{"formula": "Mn4N3", "sg": "I4/mmm", "xc": "DFT-r2SCAN", "bulk modulus B [GPa]": 140}
{"formula": "KPt5", "sg": "P6/mmm", "xc": "DFT-r2SCAN", "bulk modulus B [GPa]": 161}
{"formula": "Ba3Sr4O7", "sg": "Immm", "xc": "DFT-r2SCAN", "bulk modulus B [GPa]": 82}
{"formula": "Sm6NpO12", "sg": "R-3", "xc": "DFT-r2SCAN", "bulk modulus B [GPa]": 143}
{"formula": "CaTaRh2", "sg": "P4/mmm", "xc": "DFT-r2SCAN", "bulk modulus B [GPa]": 122}
{"formula": "AlTi7N8", "sg": "Fm-3m", "xc": "r²SCAN+rVV10", "bulk modulus B [GPa]": 298}
{"formula": "Cu2ZnSnTe2S2", "sg": "C2", "xc": "r²SCAN+rVV10", "bulk modulus B [GPa]": 66}
{"formula": "Ag2CdSnSe3S", "sg": "Pc", "xc": "r²SCAN+rVV10", "bulk modulus B [GPa]": 50}
{"formula": "Mg2IrGe2", "sg": "C2/m", "xc": "DFT-r2SCAN", "bulk modulus B [GPa]": 92}
{"formula": "LaAsSe", "sg": "Pnma", "xc": "DFT-r2SCAN", "bulk modulus B [GPa]": 68}
{"formula": "In3SbTe3", "sg": "Cm", "xc": "r²SCAN+rVV10", "bulk modulus B [GPa]": 27}
{"formula": "In2Ga4O9", "sg": "P-3c1", "xc": "DFT-r2SCAN", "bulk modulus B [GPa]": 211}
{"formula": "NaCu6O8", "sg": "Fm-3m", "xc": "DFT-r2SCAN", "bulk modulus B [GPa]": 139}
{"formula": "Pb2As2Te5", "sg": "P-3m1", "xc": "r²SCAN+rVV10", "bulk modulus B [GPa]": 39}
{"formula": "NiBi3", "sg": "Im-3", "xc": "r²SCAN+rVV10", "bulk modulus B [GPa]": 71}
{"formula": "ScCu2Zn9", "sg": "I41/amd", "xc": "DFT-r2SCAN", "bulk modulus B [GPa]": 107}
{"formula": "L10 CuAu", "sg": "P4/mmm", "xc": "DFT-r2SCAN", "bulk modulus B [GPa]": 158, "measured": "CuAu (alloy, Fm-3m): bulk modulus 163 GPa ((C11+2C12)/3 from measured elastic constants)"}
{"formula": "Mn3Ni9Ga3Al", "sg": "P4/mmm", "xc": "DFT-r2SCAN", "bulk modulus B [GPa]": 174}
{"formula": "Li24PtNb7O32", "sg": "R3m", "xc": "DFT-r2SCAN", "bulk modulus B [GPa]": 103}
{"formula": "Ca3Mg7Pd4", "sg": "C2/m", "xc": "r²SCAN+rVV10", "bulk modulus B [GPa]": 55}
{"formula": "Sc2Pd3Sn", "sg": "P-3m1", "xc": "DFT-r2SCAN", "bulk modulus B [GPa]": 130}
{"formula": "Sc3GeN2", "sg": "P6_3/mmc", "xc": "r²SCAN+rVV10", "bulk modulus B [GPa]": 153}
{"formula": "SrY2Se3", "sg": "P-3m1", "xc": "DFT-r2SCAN", "bulk modulus B [GPa]": 67}
{"formula": "Zr2TiN", "sg": "C222_1", "xc": "DFT-r2SCAN", "bulk modulus B [GPa]": 146}